Calculated properties

RbYOS in Pmm2, Se substituting for S, 1 in 8 by GGA-PBE (remark: doubtful: it includes the strain energy of another functional's geometry) -> ΔE_sub 0.4 eV
In2GaAl3P3As3 in #8 by PET-OMAD-S+D3(BJ) (machine-learned potential) -> v_L (polycrystal) 5.250 km/s, transverse wave speed c_T in a polycrystalline solid 2.808 km/s, θ_D from elastic constants 330.6 K
Hf4NbC3N2 (010) surface in #44, 4.5-Å-thick slab by GGA-PBEsol -> specific surface energy 2.0 J/m2
Hf2ZrTiO8 in I-4, neutral Zr-on-Hf antisite (4-fold site), 24-atom cell by HSE -> calculated largest gap near E_F 5.119 eV, calculated HOMO-LUMO gap 5.119 eV
VPtNi (100) surface in #44, 5.3-Å-thick slab by GGA-PBEsol -> specific surface energy 2.8 J/m2
HfNBr, S-on-Br substitution in a sheet, 1 out of 8 by GGA-PBEsol (remark: doubtful) -> total magnetic moment per cell 0.251 Bohr magnetons, largest atomic spin magnetic moment 0.070 Bohr magnetons
Zn2SiO4 in #122 by r²SCAN -> a 7.013 Å, unit-cell parameter c 6.441 Å; vs experiment: a = 7.007, c = 6.464 Å (diffraction structure refinement)
In3GaAlSb5 (11-20) surface in #160, 4.5-Å-thick slab by GGA-PBEsol -> ionization energy 4.9 eV
La2Cl3Br3 in #6, Se-on-Cl substitution (next to 4 Br, 4 Cl and 3 La), doped with 8.33% selenium by PBE+D3(BJ) -> total magnetic moment per cell 1 Bohr magnetons, largest atomic spin magnetic moment 0.821 Bohr magnetons
WHf3Se8 in #25, S-on-Se substitution (site 2 of 4), 1 out of 16 by PBE+D3(BJ) -> D(E) averaged from about 0.4 eV below to about 0.4 eV above E_F 0.418 states/eV per atom
HfVS4 in #13, two-dimensional crystal, 2-layer stack by GGA-PBE -> magnetic moment 0.2 μB/atom
SnSi5 (11-20) surface in #156, d_slab = 7.9 Å, hydrogen termination by DFT-LDA (remark: doubtful: it includes the strain energy of another functional's geometry) -> E_surf with the bulk solid and H2 molecules as reference states 0.053 J/m2
Hf5VC2N4 in #8 by HSE -> largest atomic spin magnetic moment 1.702 Bohr magnetons
In2PAs in #31 by SCAN (remark: doubtful: it includes the strain energy of another functional's geometry) -> E_form -0.3 eV/atom
Pb3Si2C in #119 by DFT-LDA -> a 4.118 Å, unit-cell parameter c 17.68 Å, crystal density 7.642 g/cc, average nearest-neighbor distance ⟨d_NN⟩ 2.494 Å, shortest interatomic distance 2.381 Å
Hf2TiC3 (001) surface in #139, 13.5-Å-thick slab by SevenNet-0 (machine-learned potential) -> specific surface energy 1.7 J/m2
Hf2ZrTiS2Se6 in #8 by r2SCAN+D3(BJ) -> E_form -1.6 eV/atom
M'-YTaO4 in P2/c, neutral Ta vacancy, 24-atom cell, from the pure elements by DFT-LDA (remark: doubtful: it includes the strain energy of another functional's geometry) -> E_f 18.5 eV
Mg4S3Te in #38 by MACE-MPA-0 (machine-learned potential) -> θ_D from elastic constants 267.1 K
InAlO3 in #194 by GGA-PBE -> a 3.286 Å, unit-cell parameter c 12.02 Å
full-Heusler Co2ZrGa (110) surface in #225, 8.5-Å-thick slab by r²SCAN -> D(E) averaged from about 0.2 eV below to about 0.2 eV above E_F 0.545 states/eV per atom, spin polarisation in the vicinity of the Fermi level 7.15 %, largest atomic spin magnetic moment 0.932 Bohr magnetons
AlB2-type NbB2 (11-20) surface, 7.7-Å-thick slab by WC -> workfunction 4.6 eV; vs experiment: NbB2 (P6/mmm): work function 4.07 eV (298 K)
Ru, (001) surface slab, around 9 angstroms thick, outermost ruthenium swapped out for platinum by GGA-PBE -> D(E) averaged from about 0.2 eV below to about 0.2 eV above E_F 1.058 states/eV per atom
Ta4InTe4Se4 in F-43m, (001) surface, 5.6 Å film by GGA-PBEsol -> D(E) averaged from about 0.2 eV below to about 0.2 eV above E_F 0.686 states/eV per atom
NaCl-type SnSe (001) surface, 6.0-Å-thick slab by GGA-PBE -> ionization energy 4.2 eV; vs experiment: SnSe (orthorhombic (GeS-type, Pnma)): ionisation energy 4.92 eV ((100) face, XPS secondary cut-off)
TaSi3C4 in #8, neutral Si vacancy (site 3 of 3), 24-atom supercell, elemental reference states by optB88-vdW (remark: doubtful: it includes the strain energy of another functional's geometry) -> E_f 0.5 eV
TaRu in R-3m, Ti substituting for Ta, 1 in 16 by r²SCAN -> D(E) averaged from about 0.4 eV below to about 0.4 eV above E_F 0.911 states/eV per atom
L10 CoPt in P4/mmm, (110) surface, 9.4 Å film by GGA-PBE (remark: doubtful: it includes the strain energy of another functional's geometry) -> specific surface energy 2.3 J/m2
In2GaAs2Sb (010) surface in #44, 6.5-Å-thick slab by GGA-PBE -> specific surface energy 0.5 J/m2
TaMo3N4, (10-10) surface slab, with a thickness of about 7 Å by GGA-PBE -> workfunction 4.6 eV
CrPAs in #12 by SevenNet-0 (machine-learned potential) (remark: doubtful: it relaxed to a cell whose proportions differ from the given one's by over 8%) -> lowest zone-center optical phonon frequency (negative if imaginary) 47.81 1/cm
In4ScAlN6 in #8 by GGA-PBE -> m_e* 0.15 mₑ